Calculated properties

Al3B5N8 (space group Imm2, orthorhombic) | rev-vdW-DF2 | theoretical minimum direct band gap: 2.363 eV
PtNi3 (space group C2/m, monoclinic), uniaxial ε_[010] = +2%, ε_⊥ = 0 | SevenNet-0 (machine-learned potential) | strain energy E_s: 5.779 meV per atom | uniaxial stress σ (positive in tension): 7.349 GPa
SnGe2SeTe2 (space group Cm) | SevenNet-0 (machine-learned potential) | formation enthalpy: -0.2 eV atom⁻¹
yttrium oxytelluride (space group I4/mmm, tetragonal) | PBE0@PBE | theoretical VBM–CBM gap: 2.4 eV
PbMgSSe (space group P-6m2, hexagonal) | PBE (remark: doubtful: it includes the strain energy of another functional's geometry) | formation enthalpy: -0.7 eV atom⁻¹
LiCl (space group P63/mmc) | SCAN | V/N: 18 Å3/atom; vs experiment: LiCl (Fm-3m): volume = 17.00 Å³/atom (diffraction)
molybdenum ditelluride, nanosheet | PBEsol | ionisation energy: 4.9 eV
Cs3SbAsBr9 (space group P3m1) | PBE | V/N: 39 Å3/atom